Computed values

Crystal	Space group	Case	Method	Remark	Theoretical band gap [eV]	expt.
Ru2Si3	Pbcn	-	B3LYP	-	1.4	band gap 1.1 eV (300 K)
monoclinic osmium digermanide (OsGe2)	#12	-	BLYP	-	0.0	-
CdSiP2	I-42d	on the r2SCAN structure	r2SCAN with spin-orbit coupling	-	1.6	band gap 2.2 eV (chalcopyrite, 0 K)
cubic boron arsenide	#216	using the r²SCAN-relaxed structure	r2SCAN0	-	2.6	band gap 1.83 eV (zincblende, single crystal, UV-Vis transmission)
orthorhombic sodium boride NaB15	#74	-	HSEsol	-	0.4	-
orthorhombic strontium tin selenide SrSn2Se4	#43	lattice parameters and atomic positions from r2SCAN+rVV10	HSE06 with spin-orbit coupling	it relaxed far from the starting structure	1.9	-
cubic trichromium silicide (Cr3Si)	#223	-	DFT (LDA)	-	0.0	band gap 0 eV (A15, metallic, no gap)
tetragonal Tl6SI4	#128	-	HSE06+D3	-	1.9	band gap 2.04 eV